Calculated properties

BaTl2Se2O8 in R-3m, No. 166 / HSE06 / atomic volume 17.8 A^3/atom
YLiO2 in P6_3/mmc, No. 194 / LDA / atomic volume 14.4 A^3/atom; vs experiment: YLiO2 (P21/c): volume 12.87 Å³/atom (diffraction)
paraelectric thiourea (CH4N2S), at 4 GPa / HSE06+D3 / longest C bond length in the first coordination shell 1.324 Å / ΔV/V_0 -19.02 %
Hg2Cd2S2TeSe in P1, No. 1 / N12 (remark: doubtful: it includes the strain energy of another functional's geometry) / formation enthalpy -0.28 eV per atom
Al2Ga2STe5 in Cm, No. 8 / r2SCAN / effective mass of electrons 0.27 m0
Ag2CuAu9 in C2/m, +1.5% biaxial strain in the (100) plane, other dimensions held / HSE06 / D(E) averaged from about 0.4 eV below to about 0.4 eV above E_F 0.226 states/eV per atom / ΔE vs. the undeformed cell 6.729 meV/atom / average in-plane stress (σ_xx + σ_yy)/2 (tensile > 0) 3.975 GPa
CdAlSbSe in R3m / PBEsol+U / atomic volume 28.4 A^3/atom
CdGa4Bi4Se in R3m, No. 160 / PET-OMAD-S (machine-learned potential) / formation enthalpy -0.06 eV per atom
Ti2Cl3Br3 in Amm2, No. 38 / r²SCAN+D3(BJ) / calculated E_gap 0.44 eV
Ca3SiO in Imma, No. 74, +2% uniaxial strain along [100], other dimensions held / HSEsol / calculated lowest direct band-gap energy E_dir 0.515 eV; vs experiment: unstrained Ca3SiO (Imma): band gap 0.87 eV (powder, diffuse reflectance)
B6As5Sb in Cm, No. 8 / HSE06 / calculated lowest direct band-gap energy E_dir 1.724 eV
Sn4Co2PdNi in Amm2 / PBEsol+DMFT / long-time d-shell moment in the paramagnet (maximum over sites) 0.314 μB / max. instantaneous d moment 1.397 μB / mass enhancement m*/m 1.416